Measurements on CuAlO2 (R-3m) find a volume of 10.04 Å³/atom (diffraction). We ran DFT (PBE) on delafossite copper aluminum dioxide (space group #166) and found that its volume is 10.3 Å³/atom. Measurements on ZnTe (F-43m) find an electron mobility of 340 cm²/(V s) (zincblende, 300 K) and a hole mobility of 100 cm²/(V s) (zinc blende, approximate). When zinc telluride (ZnTe) (space group #216) is calculated with PBEsol on HSE06 bands+SOC, the electron mobility at 300 K (mean over directions) is 1419 cm²/(V s), the electron mobility at 300 K (in the strained plane, on average) is 1419 cm²/(V s), the electron mobility at 300 K (normal to the strained plane) is 1419 cm²/(V s), the hole mobility at 300 K (mean over directions) is 166.1 cm²/(V s), the hole mobility at 300 K (in the strained plane, on average) is 166.1 cm²/(V s) and the hole mobility at 300 K (normal to the strained plane) is 166.1 cm²/(V s). In experiments on CaF2 (Fm-3m) at ambient pressure, the smallest direct gap is 12.1 eV (far-UV reflectance). When fluorite calcium difluoride (P = 5 GPa) is calculated with GLLB-SC, the calculated smallest direct gap is 13.59 eV. We ran DFT-LDA on Ag2AuIn (space group #164) and found that its volume is 17.4 Å³/atom.